With HSE06, we obtain for neutral interstitial Sb in ordered GaAs0.8Sb0.2 (space group I-4, #82) (40-atom cell, μi = μi(pure element)) (remark: doubtful: it includes the strain energy of another functional's geometry) an energy of formation of 4.49 eV.
With rVV10, we obtain for Nb substituting for Zr in Zr2TiSe6 (space group P-3m1) (1 in 8) an average DOS within approximately ±0.4 eV of the Fermi level of 0.368 states/eV per atom.
With PBEsol, we obtain for Ta2Mn3Au (space group P6_3/mmc, #194) an enthalpy of formation of -0.14 eV/atom.
Calculations on MgGa(11-20) surface (space group P-6m2, #187) (film thickness 4.7 Å) with r²SCAN+SOC yield an average DOS within approximately ±0.2 eV of the Fermi level of 0.368 states/eV per atom.
With r2SCAN, we obtain for Sc2BiSe(10-10) surface (space group R-3m, #166) (film thickness 6.9 Å) an average DOS within approximately ±0.2 eV of the Fermi level of 0.693 states/eV per atom.
With r2SCAN, we obtain for a neutral Cd vacancy (next to 4 Te) in Cd5S2Te3 (space group Imm2) (30-atom cell) a mean radial shift ⟨Δr⟩ of the defect's first neighbours (negative if inward) of -0.320 Å and a maximum host-atom displacement of 0.374 Å.
With r2SCAN, we obtain for N substituting for S (next to 4 Cd) in Cd4ZnS5 (space group I-4) (6.67% N) (remark: doubtful: the moment doesn't fit the electron count, so bands are partly filled on this k-mesh) a total spin moment ms of the cell of 0.778 μ_B and a largest local spin magnetic moment μ_spin of 0.213 μ_B.
Calculations on neutral interstitial B in Hf5Te8 (space group C2/m, #12) (in the hafnium-rich limit, using a cell of 26 atoms) with r2SCAN yield an energy of formation of 2.29 eV.
With HSE03, we obtain for La3Bi2Se(10-10) surface (space group P-3m1, #164) (film thickness 11.7 Å) a WF of 3.12 eV.
Calculations on the (010) surface of CrIr5 (space group Cmmm) (5.7 Å film) with r2SCAN (remark: doubtful: it includes the strain energy of another functional's geometry) yield a surface energy of 2.90 J m-2.
With HSEsol, we obtain for the (100) surface of GaAl2N3 (space group C2/m) (18.5 Å film) a computed minimum vertical band gap of 3.189 eV. Experiment gives GaAl2N3 (alloy, P63mc) a band gap of 4.87 eV (film, optical transmittance and reflectance).
With PBEsol, we obtain for Pt substituting for Cu in Ba2CuO3 (space group Immm, #71) (1-in-5 replacement) a substitutional energy of -0.20 eV.